Simulation summary

When PtVTa₂ (Ama2) is calculated with PBE, the average volume per atom is 16.4 Å³ per atom. When Ir₄Ru₃Fe (Cmmm) is calculated with PBE, the G-modulus is 195 GPa and the modulus of elasticity in tension is 481 GPa. When half-Heusler SnAuHo is calculated with r2SCAN, the average volume per atom is 24.6 Å³ per atom. Experimentally, it has a volume of 24.22 Å³/atom (diffraction). We ran PBE on alpha-Dy₂S₃ and found that its density is 6.47 g/cm3 and its formation energy ΔE_cp relative to the most competing phases is 15 meV per atom. Measurements on it find a density of 6.55 g/cm³ (orthorhombic). When Mg₄NiO₆H₂ (P3̄m1) is calculated with r²SCAN+U+rVV10, the calculated energy band gap is 3.96 eV. When Tl₂SiTe₃ (P1̄) is calculated with r²SCAN+rVV10, the magnetic moment is 0.00 Bohr magnetons per atom. We ran r2SCAN on VScBO₄ (Pnma) and found that its average volume per atom is 9.9 Å³ per atom. We ran r²SCAN+U on Mn₉O₈Cl₂ (R3̄m) and found that its ΔH_f is -1.87 eV atom⁻¹.